{"compound": "DyRuNi", "space_group": "#74", "system": "(100) biaxial strain, ε = -3.6%", "method": "DFT (PBEsol)", "computed E_gap [eV]": 0.0}
{"compound": "TiZrO4", "space_group": "C2/m", "lab value": "TiZrO4 (alloy, Pbcn): band gap = 3.65 eV (diffuse reflectance at room temperature)", "method": "DFT-LDA", "computed direct band gap [eV]": 3.305}
{"compound": "Co2Cu2Ni", "space_group": "#2", "system": "ordered P-1 structure with 50% unlike-atom pairs", "method": "r2SCAN meta-GGA", "volume per atom [Å^3/atom]": 11}
{"compound": "Zr2Ti2Au", "space_group": "#65", "method": "HSE06 hybrid DFT", "ΔEf [eV/atom]": -0.1}
{"compound": "HgScAlSe2Te2", "space_group": "C2", "method": "GW (G0W0@r²SCAN)", "computed E_gap [eV]": 1.9}
{"compound": "MgLa2MoO6", "space_group": "#148", "method": "r2SCAN meta-GGA", "ΔEf [eV/atom]": -3.2}
{"compound": "magnesium fluorozirconate", "space_group": "#123", "system": "(001) biaxial strain, ε = +1.6%", "method": "r2SCAN meta-GGA", "strain energy per atom [meV per atom]": 6.451, "mean in-plane normal stress in the tension-positive convention [GPa]": 3.724}
{"compound": "Mg3Cd2ZnTe6", "space_group": "P3m1", "method": "MACE-MPA-0+D3(BJ) (machine-learned potential)", "lowest optical phonon frequency at Γ (imaginary shown as negative) [cm-1]": 18.07}
{"compound": "TaNb10", "space_group": "#12", "system": "(001) biaxial strain, ε = +0.5%", "method": "r2SCAN meta-GGA", "density of states within about 0.4 eV of the Fermi energy [states/eV per atom]": 1.366, "strain energy per atom [meV per atom]": 0.413, "mean in-plane normal stress in the tension-positive convention [GPa]": 0.654}
{"compound": "Cd4SSe2Te", "space_group": "#25", "system": "at p = 2 GPa", "method": "MACE-MPA-0 (machine-learned potential)", "volume per atom [Å^3/atom]": 29}
{"compound": "barium metaniobate", "space_group": "#51", "system": "(001) biaxial strain, ε = +1.2%", "lab value": "unstrained BaNb2O6 (C2221): band gap = 3.77 eV (powder, diffuse reflectance)", "method": "mTASK", "computed E_gap [eV]": 2.9}
{"compound": "MgSnP2O8", "space_group": "C2/m", "method": "DFT (PBEsol)", "volume per atom [Å^3/atom]": 11}